Computed values

Formula & Symmetry & Functional & Result & measured \\
\hline
PdSe & P63/mmc & r²SCAN & volume-normalised absorption cross-section of a small spherical particle in water over 400–700 nm 34 μm²/μm³; volume-normalised absorption cross-section of a small spherical particle in water over 700–1350 nm 3.2 μm²/μm³ & - \\
orthorhombic Pd6PtGe & Cmmm & r²SCAN & imaginary dielectric function ε_2 (interband only) at 0.5 eV 133; imaginary dielectric function ε_2 (interband only) at 0.75 eV 77; imaginary dielectric function ε_2 (interband only) at 1 eV 51; imaginary dielectric function ε_2 (interband only) at 1.25 eV 35; imaginary dielectric function ε_2 (interband only) at 1.5 eV 26; imaginary dielectric function ε_2 (interband only) at 2 eV 20 & - \\
triclinic C7H7NO3 & P-1 & r2SCAN+rVV10 & average volume per atom 9.4 Å³/atom & volume = 9.92 Å³/atom (150 K, diffraction) \\
tetragonal Sr2Rh3PdGe4 & P-4m2 & r²SCAN & Rh 4d orbital occupancy per atom 8.5; DOS-weighted average of E − E_F over occupied Rh 4d states -2.67 eV; Pd 4d orbital occupancy per atom 9.3; DOS-weighted average of E − E_F over occupied Pd 4d states -3.75 eV; Ge 4s orbital occupancy per atom 1.5; DOS-weighted average of E − E_F over occupied Ge 4s states -9.03 eV & - \\
orthorhombic Zr2Ga3Al3 & Pmmm & r²SCAN & bulk elastic modulus 106 GPa & - \\
rhombohedral CoPt & R-3m & r²SCAN & calculated electronic band gap 0.00 eV & CoPt (phase not stated): band gap = 0 eV (metallic, no gap) \\
monoclinic silicon diarsenide (SiAs2) & C2/m & r2SCAN+rVV10 & principal component of the electric field gradient at the silicon site -0.79 ×10²¹ V/m²; asymmetry parameter η of the Si EFG tensor 0.92 & - \\
tetragonal LaYCu2As4 & P4mm & r²SCAN & La 5d orbital occupancy per atom 2.2; La 4f orbital occupancy per atom 0.2; DOS-weighted average of E − E_F over occupied La 4f states -1.73 eV; Y 4d orbital occupancy per atom 2.1; Cu 3d orbital occupancy per atom 9.7; DOS-weighted average of E − E_F over occupied Cu 3d states -2.96 eV & - \\
tetragonal Hg2GeS4 & I-42m & r2SCAN+rVV10 & principal component of the electric field gradient at the germanium site 2.75 ×10²¹ V/m²; asymmetry parameter η of the Ge EFG tensor 0.00; abs(C_Q) for Ge 13.0 MHz; highest nuclear quadrupole resonance frequency of germanium 2.17 MHz; principal component of the electric field gradient at the sulfur site 10.2 ×10²¹ V/m²; asymmetry parameter η of the S EFG tensor 0.94 & - \\
orthorhombic RaAgAmSe3 & Cmcm & r2SCAN+rVV10 & DOS-weighted average of E − E_F over occupied Se 4p states -2.41 eV & - \\
hexagonal Ta5Al3C & P63/mcm & r²SCAN & calculated E_g^SOC 0.00 eV & - \\
V12Ga3Sn & Pmmm & r²SCAN & V 3d orbital occupancy per atom 4.0; DOS-weighted average of E − E_F over occupied V 3d states -1.53 eV; Ga 4s orbital occupancy per atom 1.2; DOS-weighted average of E − E_F over occupied Ga 4s states -7.26 eV; Ga 4p orbital occupancy per atom 2.8; DOS-weighted average of E − E_F over occupied Ga 4p states -2.84 eV & - \\
rhombohedral CsBe2PuF8 & R32 & HSE06 & calculated electronic band gap 3.76 eV & - \\
SrSbTeO6 & P-31c & r²SCAN & Te 5p orbital occupancy per atom 1.5; centre of gravity of the occupied Te 5p states with respect to the top of the valence band -7.27 eV; O 2p orbital occupancy per atom 4.9; centre of gravity of the occupied O 2p states with respect to the top of the valence band -4.65 eV & - \\
C4H20B6N2O14 & P-1 & HSE06 & calculated electronic band gap 7.39 eV & - \\
tetragonal Cd2GeSiAs4 & I-4 & r2SCAN + SOC & valence-band Δ_SO 0.30 eV; spin-orbit-induced spin splitting in the valence band 7 meV; valence-band spin-splitting coefficient α 0.33 eV Å; CB spin splitting 0.00 meV & - \\
monoclinic Y(CN2)F & P21/m & r²SCAN & C46 5.6 GPa & - \\
monoclinic RbCeSiS4 & P21 & r2SCAN+rVV10 & effective electron mass in the b direction 19 mₑ & - \\
LaNiSb & P63mc & r²SCAN & dip position in the reflection spectrum 470 nm; minimum reflectance of the dip 33 % & - \\
orthorhombic La2RuCu & Amm2 & r²SCAN & width of the energy range where the principal components of Re ε differ in sign 0.00 eV; average interband ε₂ between 800 and 2500 nm 40 & - \\
triclinic C13H14O3 & P-1 & r2SCAN+rVV10 & energy above hull (E_hull) 187 meV per atom; cohesive energy 4.94 eV per atom; ρ_calc 1.38 g/cc & - \\
rhombohedral Li8NpO6 & R-3 & r2SCAN shifted to the HSE06 gap & long-wavelength refractive index 1.75; electronic part of the relative permittivity (ε_el) 3.05; refractive index at 589 nm 1.77; double refraction at long wavelengths 0.033; birefringence at 589 nm 0.035; ν_d 47 & - \\
TiMoAl2 & P4/mmm & r²SCAN & Drude plasma frequency 4.76 eV; RMS Fermi velocity 4.82 ×10⁵ m/s; figure of merit ρ_0λ 12.3 ×10⁻¹⁶ Ω m²; minimum plasma frequency 4.30 eV; maximum plasma frequency 5.56 eV; ρλ product along the best axis 9.53 ×10⁻¹⁶ Ω m² & - \\
triclinic Mg9V10O24 & P-1 & r2SCAN+U & V 3d orbital occupancy per atom 3.1; centre of gravity of the occupied V 3d states with respect to the top of the valence band -2.94 eV; O 2p orbital occupancy per atom 5.2; centre of gravity of the occupied O 2p states with respect to the top of the valence band -4.75 eV & - \\
orthorhombic KCaAsO4·8H2O & Amm2 & r2SCAN+rVV10 & energy above hull (E_hull) 0.0 meV per atom; cohesive energy 3.88 eV per atom; ρ_calc 2.09 g/cc & - \\
tetragonal La2RuPt3Si4 & P-4m2 & r²SCAN & unscreened Drude ħω_p 3.68 eV; lowest bare plasma energy over all polarisations 1.58 eV; lowest-energy plasmon 16.39 eV; opaque-surface solar absorptance α_sol 47 %; VLT (10 nm film) 29 %; width of the energy range where the principal components of Re ε differ in sign 0.00 eV & - \\
LaYRu2Si4 & Pm & r²SCAN & C46 -4.9 GPa & - \\
monoclinic Ca2NiSi2 & C2/m & r²SCAN & density of states at the Fermi energy 0.52 per eV per atom & - \\
monoclinic Mg3Au6In & P21/m & r²SCAN & mean Bader atomic volume of magnesium 5.7 Å3; mean Bader atomic volume of gold 24.2 Å3; mean Bader atomic volume of indium 17.2 Å3 & - \\
monoclinic Rb2SrCu3F12 & C2/m & r²SCAN & mean atoms-in-molecules (AIM) charge on Rb 0.93 e; mean atoms-in-molecules (AIM) charge on Sr 1.74 e; mean atoms-in-molecules (AIM) charge on Cu 1.66 e; mean atoms-in-molecules (AIM) charge on F -0.72 e & - \\
monoclinic CuAlI2Br2 & C2 & HSE06 & calculated minimum direct energy gap 3.96 eV; calculated E_g^SOC 3.81 eV; calculated lowest direct bandgap including spin-orbit interaction 3.83 eV & - \\
orthorhombic Hg2Zn2O2(SO4)2·H2O & Pbcm & r²SCAN & splitting of the top two valence bands 0.00 eV & - \\